First-principles data

DFT-PBE gives the (11-20) surface of LiBiO3 in R-3c (8.2 Å film) a mean distance to the nearest neighbour of 1.975 Å, a distance between the film's outermost nuclei of 7.519 Å and a shortest distance between two atoms of 1.856 Å. PBE+D3(BJ) predicts that a neutral Au vacancy (next to 7 In and 1 Sb) in Au$_{2}$In$_{3}$Sb in R3m (under +2% of biaxial strain in the (0001) plane (on the ordered crystal's own axes), 24-atom cell) (remark: doubtful) has a density of states within about 0.4 eV of the Fermi level of 0.367 states/eV per atom. DFT-PBEsol predicts that N on the O site in Li$_{8}$ZrO$_{6}$ in R$\bar{3}$ (8.33% N) has a calculated widest gap near the Fermi level of 3.429 eV and a calculated gap between filled and empty levels of 0.355 eV. HSEsol gives the (110) surface of ZnSnSb2 in I-42d (4.4 Å film) a calculated band gap of 0.97 eV. In experiments on bulk ZnSnSb2 (I-42d), the band gap is 0.4 eV. DFT (LDA) gives the (100) surface of Ta2NbAl9 in C2/m (8.5 Å film) a surface energy of 2.52 J/m². DFT (LDA) gives the (110) surface of zinc-blende InSb in F-43m (18.2 Å film) an electron affinity of 4.32 eV. In experiments on it, the electron affinity is 4.59 eV (single crystal, (110) face, photoelectric threshold minus gap). PBE+D3(BJ) gives β-indium monoselenide a volume of 29.2 Å³ per atom. DFT-r2SCAN predicts that vanadium on the Zr site in ZrTi$_{3}$N$_{4}$ in Pm$\bar{3}$m (1 in 4) has a lattice constant a of 4.313 Å, a mean distance from the doped site to its 6 nearest neighbours of 2.100 Å and a change in volume per atom of -2.452 %. DFT-PBEsol predicts that Na3In2CoO6 in C2/m has a formation energy of -1.55 eV per atom. PET-MAD-S 1.6 (machine-learned potential) gives ScCu$_{2}$N$_{2}$Cl in P$\bar{6}$m2 a volume of 12.8 Å³ per atom. DFT (LDA) predicts that BaCuP in P63/mmc has a lattice constant a of 4.090 Å and a lattice constant c of 9.152 Å. In the lab, it shows a = 4.239 Å (X-ray diffraction). rev-vdW-DF2 gives a sheet of orthorhombic germanium monosulfide (1 layer) (remark: doubtful) an electron effective mass of 0.78 electron masses. DFT-PBE predicts that Cl substituting for S (site 2 of 5) in Cd2HgZn2S5 in Cm (1 in 15) has a lattice constant a of 7.151 Å, a lattice constant b of 4.084 Å, a lattice constant c of 17.00 Å, a mean distance from the doped site to its 4 nearest neighbours of 2.864 Å and a change in volume per atom of 3.237 %. DFT-r2SCAN gives GeSi$_{3}$ in P3m1 a shear modulus (Hill average) of 65.76 GPa, a Young's modulus (Hill average) of 158.9 GPa, an elastic constant C11 of 189.7 GPa, an elastic constant C12 of 48.94 GPa, an elastic constant C13 of 30.98 GPa and an elastic constant C33 of 216.3 GPa. DFT-PBEsol predicts that the Ge$_{3}$STe$_{2}$(010) surface in Cm (6.1 Å film) has an ionization energy of 4.74 eV. DFT (LDA) gives Zn on the Al site (site 2 of 3) in Ga$_{3}$Al$_{3}$PSb$_{5}$ in P3m1 (1 in 9) a lattice constant a of 4.226 Å, a lattice constant c of 20.74 Å, a mean distance from the doped site to its 4 nearest neighbours of 2.562 Å and a change in volume per atom of -0.589 %.